compound & symmetry & case & theory & remark & highest optical phonon frequency at Γ [cm^-1] & measured \\
\hline
Mg₂Cd₂STe₃ & Cm & P = 0.5 GPa & r²SCAN & without LO-TO splitting & 290 & - \\
CaZn₃SeTe₃ & R3m & P = 2 GPa & GGA-PBEsol & without LO-TO splitting & 245 & - \\
Al₄N₃P & P4̄3m & P = 8 GPa & r²SCAN & without LO-TO splitting & 620 & - \\
Ba3Lu4O9 & R32 & +2% biaxial strain in the (0001) plane, other dimensions held & GGA-PBEsol & without LO-TO splitting & 643 & - \\
Ti3S4Se2 & P3m1 & on the lattice of Hf3S4Se2 & r2SCAN+D3(BJ) & without LO-TO splitting & 324 & - \\
Cd₂HfO₄ & C2/m & +2.25% biaxial strain parallel to (001), zero out-of-plane strain & GGA-PBEsol & without LO-TO splitting & 648 & - \\
Ti₂Ta₂C₃ & C2/m & - & PET-OMat-S (machine-learned potential) & without LO-TO splitting & 683 & - \\
LiRuAs & P6̄2m & - & GGA-PBEsol & without LO-TO splitting & 436 & - \\
SrScGa & P4/nmm & - & GGA-PBEsol & without LO-TO splitting & 208 & - \\
LaY₄Au & P4/mmm & - & GGA-PBEsol & without LO-TO splitting & 148 & - \\
Sr₆Se₃TeS₂ & C2/m & - & PET-OMAD-S (machine-learned potential) & without LO-TO splitting & 203 & - \\
Lu₂Sn₂O₇ & C2/m & - & r2SCAN+D3(BJ)-ATM & without LO-TO splitting & 912 & - \\
LaCu2BiO2Se2 & P4mm & +0.5% biaxial strain in the (100) plane & r²SCAN & without LO-TO splitting & 428 & - \\
W₅Mo₄ & I4/mmm & P = 2.5 GPa & MACE-MPA-0 (machine-learned potential) & without LO-TO splitting & 250 & - \\
Al₅N₂P₃ & R3m & - & GGA-PBEsol & without LO-TO splitting & 698 & - \\
In₂AlGaAs₂Sb₂ & Pm & - & optB88-vdW & without LO-TO splitting & 314 & - \\
WSi & P2₁3 & - & MACE-MPA-0 (machine-learned potential) & without LO-TO splitting & 399 & - \\
HfZrAg₂ & P4mm & - & MACE-MPA-0 (machine-learned potential) & doubtful: it relaxed to a cell whose proportions differ from the given one's by over 8%; without LO-TO splitting & 185 & - \\
Nb₅Mo & Cmmm & - & HSE06 & doubtful: it relaxed to a cell whose proportions differ from the given one's by over 8%; without LO-TO splitting & 245 & - \\
Al₂Se₃ & Imm2 & - & PET-OMAD-S (machine-learned potential) & without LO-TO splitting & 410 & - \\
CuGaSe2 & P63/mmc & - & GGA-PBEsol & without LO-TO splitting & 328 & CuGaSe2 (I-42d): highest zone-centre phonon 257 cm⁻¹ (polarised infrared reflectivity) \\
NbS₂ & R3̄m & biaxially strained by -0.5% in the (0001) plane & GFN1-xTB (tight binding) & without LO-TO splitting & 360 & unstrained NbS2 (3-layer polytype, R3m): highest zone-centre phonon 450 cm⁻¹ (Raman spectroscopy) \\
tetragonal ZrO₂ & - & [100]–[001] shear strain: +3% & r²SCAN & without LO-TO splitting & 648 & unstrained ZrO2 (tetragonal, P42/nmc): highest zone-centre phonon 648 cm⁻¹ (powder, Raman spectroscopy) \\
NaGaH₄ & F4̄3m & - & vdW-DF-cx & without LO-TO splitting & 1839 & - \\
MnGa & Pm-3m & - & PET-OMat-S (machine-learned potential) & without LO-TO splitting & 231 & - \\
Al₅Ni & P4/mmm & - & EAM (force field) & without LO-TO splitting & 292 & - \\
Ca₂MnTeO₆ & Fm3̄m & - & GGA-PBEsol & not the ground state; doubtful: the k-mesh, or the interpolation on it, may be too coarse; without LO-TO splitting & 630 & - \\
HfO2 & P42/nmc & at 7.5 GPa & GGA-PBEsol & without LO-TO splitting & 696 & HfO2 (P21/c) at ambient pressure: highest zone-centre phonon 773 cm⁻¹ (Raman scattering) \\
Ga₄AlNSb₄ & R3m & - & SevenNet-0 (machine-learned potential) & without LO-TO splitting & 566 & - \\
RbAuC₂ & P4/mmm & uniaxial strain ∥ [001]: -1.5% & r²SCAN & without LO-TO splitting & 2077 & unstrained RbAuC2 (P4/mmm): highest zone-centre phonon 1991 cm⁻¹ (powder, Raman) \\
ZrGeO₄ & I4₁md & fixed ZrPbO₄ cell & GGA-PBEsol & without LO-TO splitting & 618 & unstrained ZrGeO4 (I41/a): highest zone-centre phonon 802 cm⁻¹ (powder, Raman spectroscopy) \\
CdHg₃S₂Te₂ & R3m & - & GGA-PBEsol & without LO-TO splitting & 264 & - \\